According to PET-OMat-S (machine-learned potential), orthorhombic palladium nickel silicide PdNiSi2 in Pmn21, No. 31 has a mean atomic volume of 13.6 Å3/atom. According to DFT (PBE), trigonal Zn2SSe in P3m1, No. 156 (uniaxial strain ∥ [11-20]: -1.5%) has a mean atomic volume of 21.7 Å3/atom. At the EAM (force field) level, orthorhombic Ta2Mo3Co3 intermetallic in Amm2, No. 38 (at 3 GPa) shows a mean atomic volume of 14.4 Å3/atom. According to PET-OMAD-S (machine-learned potential), cubic cesium chloride CsCl in Pm-3m, No. 221 has a mean atomic volume of 33.5 Å3/atom. When CsCl (Pm-3m) is measured, the volume is 34.84 Å³/atom (diffraction). At the DFT (PBEsol) level, WO3 in Pm-3m (+1% biaxial strain in the (110) plane) shows a mean atomic volume of 14.0 Å3/atom. When unstrained WO3 (P21/c) is measured, the volume is 13.24 Å³/atom (diffraction). According to DFT (PBEsol), monoclinic TiSiP2O in Cc, No. 9 has a mean atomic volume of 18.2 Å3/atom. At the DFT (PBE) level, NbTi3Si2Ge2 in Pmm2 shows a mean atomic volume of 16.0 Å3/atom. At the DFT (PBE) level, tetragonal indium scandium nitride InScN2 in P4/mmm, No. 123 shows a mean atomic volume of 12.3 Å3/atom. According to DFT (PBE), FeSi-type OsSi in P213 (-2% biaxial strain in the (111) plane) has a mean atomic volume of 13.3 Å3/atom. When unstrained OsSi (P213) is measured, the volume is 13.22 Å³/atom (diffraction). According to MACE-MPA-0 (machine-learned potential), monoclinic hafnium zirconium nitride HfZr4N5 in C2/m, No. 12 has a mean atomic volume of 12.1 Å3/atom. According to PET-OMat-S+D3(BJ) (machine-learned potential), matlockite-type LaOI (remark: doubtful: it relaxed to a cell whose proportions differ from the given one's by over 8%) has a mean atomic volume of 25.6 Å3/atom. Measurements on it find a volume of 26.12 Å³/atom (diffraction). At the PET-OMAD-S (machine-learned potential) level, orthorhombic WMoGe2Si2 in Amm2, No. 38 ((001) biaxial strain, ε = +1%) shows a mean atomic volume of 14.3 Å3/atom.